We ran r²SCAN on PtZnSb2 (P-3m1) and found that its density of states at the Fermi level is 0.379 states/eV per atom and its mean Fermi velocity is 6.199 10⁵ m/s.
We ran RPBE on Mo2Co3Ni3 (Pmmm) and found that its density of states at the Fermi level is 1.217 states/eV per atom.
We ran TPSS on NbW (I4_1/amd) and found that its density of states at the Fermi level is 0.674 states/eV per atom.
We ran DFT-LDA on C15 NaAu2 (-0.5% isotropic strain within the (001) plane) and found that its density of states at the Fermi level is 0.221 states/eV per atom, its energy relative to the unstrained cell is 0.375 meV/atom and its mean in-plane stress, positive in tension is -0.587 GPa.
When L12 Ni3Fe (Pm-3m) (-4.5% biaxial strain in the (001) plane, other dimensions held) is calculated with GGA-PBE, the density of states at the Fermi level is 0.730 states/eV per atom, the mean Fermi velocity is 3.191 10⁵ m/s, the spin polarisation near the Fermi level is -60.28 %, the largest spin moment on one atom is 2.790 μB, the energy relative to the unstrained cell is 70.99 meV/atom and the mean in-plane stress, positive in tension is -25.30 GPa. In the lab, unstrained Ni3Fe (Pm-3m) shows an ordered moment of 2.97 μB (for Fe, neutron diffraction).
When ordered PbSi1.5Ge2.5 (I-4m2) is calculated with GGA-PBEsol, the density of states at the Fermi level is 0.068 states/eV per atom.
When CuO (Fm-3m) (at 8 GPa) is calculated with GGA-PBEsol, the density of states at the Fermi level is 0.678 states/eV per atom and the mean Fermi velocity is 4.926 10⁵ m/s.
When γ′-Fe3NiN (ε_[110] = -1.5%, uniaxial) is calculated with BLYP, the density of states at the Fermi level is 0.941 states/eV per atom, the spin polarisation near the Fermi level is -52.72 % and the largest spin moment on one atom is 2.301 μB.
We ran DFT-LDA on a freestanding sheet of TiPSe3 (remark: doubtful) and found that its density of states at the Fermi level is 0.696 states/eV per atom, its spin polarisation near the Fermi level is 13.12 % and its largest spin moment on one atom is 0.851 μB.
We ran GGA-PBEsol on ordered TiTa0.5Nb0.5SiGe (Pmm2) and found that its density of states at the Fermi level is 0.502 states/eV per atom.
When RuWO5 (Amm2) (+1.5% isotropic strain within the (100) plane) is calculated with WC, the density of states at the Fermi level is 0.228 states/eV per atom.
We ran GGA-PBEsol on WTaGeSi3 (P4mm) and found that its density of states at the Fermi level is 0.223 states/eV per atom.
We ran DFT-LDA on NaCl-type cadmium telluride (+1% isotropic strain within the (001) plane) (remark: doubtful) and found that its density of states at the Fermi level is 0.512 states/eV per atom.
We ran r²SCAN on NiPt (P-6m2) and found that its density of states at the Fermi level is 1.164 states/eV per atom, its spin polarisation near the Fermi level is -70.46 % and its largest spin moment on one atom is 0.875 μB. In experiments on Ni0.5Pt0.5 (alloy, Fm-3m), the ordered moment is 0.28 μB (for Ni, magnetic diffuse neutron scattering).
When NbMoS4 (P-6m2) is calculated with r2SCAN+D3(BJ)-ATM, the density of states at the Fermi level is 0.430 states/eV per atom.
When In2Ga2N3As (Cm) is calculated with GGA-PBEsol, the density of states at the Fermi level is 0.120 states/eV per atom.
We ran r²SCAN on Hf3NiSi4 (Pm) (at 7.5 GPa) and found that its density of states at the Fermi level is 0.424 states/eV per atom.
When WMoGeSi3 (P4mm) is calculated with DFT-LDA, the density of states at the Fermi level is 0.111 states/eV per atom.
We ran GGA-PBEsol on cadmium germanium nitride (P3m1) (+3% (10-10) biaxial strain, out-of-plane dimension fixed) and found that its density of states at the Fermi level is 0.135 states/eV per atom, its energy relative to the unstrained cell is 22.32 meV/atom and its mean in-plane stress, positive in tension is 8.290 GPa.
We ran GGA-PBEsol on WAl (Cmme) and found that its density of states at the Fermi level is 0.580 states/eV per atom and its mean Fermi velocity is 4.995 10⁵ m/s.
We ran GGA-PBE on titanium disulfide (P4_2/nmc) (under an applied pressure of 4 GPa) and found that its density of states at the Fermi level is 0.021 states/eV per atom.
We ran DFT-LDA on Pb2CGe (R3m) (shear strain of +5.4% between the [0001] and [1-100] directions) and found that its density of states at the Fermi level is 0.264 states/eV per atom.
When NiZnSn2 (P-3m1) (-2% isotropic strain within the (0001) plane) is calculated with GGA-PBE, the density of states at the Fermi level is 0.416 states/eV per atom, the mean Fermi velocity is 8.448 10⁵ m/s and the mean in-plane stress, positive in tension is -3.228 GPa.
We ran GGA-PBE on Mg2BiTaN4 (I-4m2) and found that its density of states at the Fermi level is 0.093 states/eV per atom.
When PdPtGe2 (P4mm) (started as Pmm2) is calculated with GGA-PBEsol, the density of states at the Fermi level is 0.157 states/eV per atom, the mean Fermi velocity is 9.626 10⁵ m/s and the energy relative to the P4mm structure is 0.00 meV/atom.
When RuCoAl2 (P4/mmm) is calculated with DFT-LDA, the density of states at the Fermi level is 0.573 states/eV per atom and the mean Fermi velocity is 3.812 10⁵ m/s.
We ran vdW-DF2 on TaVO4 (Cmmm) and found that its density of states at the Fermi level is 0.519 states/eV per atom, its spin polarisation near the Fermi level is 99.99 % and its largest spin moment on one atom is 1.829 μB.
When SnGe (I-4m2) is calculated with GGA-PBEsol, the density of states at the Fermi level is 0.438 states/eV per atom and the mean Fermi velocity is 12.69 10⁵ m/s.
When MnPdPtNi (Pmmm) (under an applied pressure of 4 GPa) is calculated with LAK, the density of states at the Fermi level is 0.429 states/eV per atom, the mean Fermi velocity is 5.190 10⁵ m/s, the spin polarisation near the Fermi level is -31.63 % and the largest spin moment on one atom is 3.965 μB.
When ScNbC2 (R-3m) (+1% biaxial strain in the (0001) plane, other dimensions held) is calculated with GGA-PBE, the density of states at the Fermi level is 0.158 states/eV per atom, the mean Fermi velocity is 5.438 10⁵ m/s, the energy relative to the unstrained cell is 4.044 meV/atom and the mean in-plane stress, positive in tension is 5.369 GPa.
When Al4C2Ge (R3m) (at 3 GPa) is calculated with DFT-LDA, the density of states at the Fermi level is 0.249 states/eV per atom.
When MgCoGe2N4 (Cm) is calculated with GGA-PBE, the density of states at the Fermi level is 0.614 states/eV per atom, the spin polarisation near the Fermi level is -71.88 % and the largest spin moment on one atom is 1.851 μB.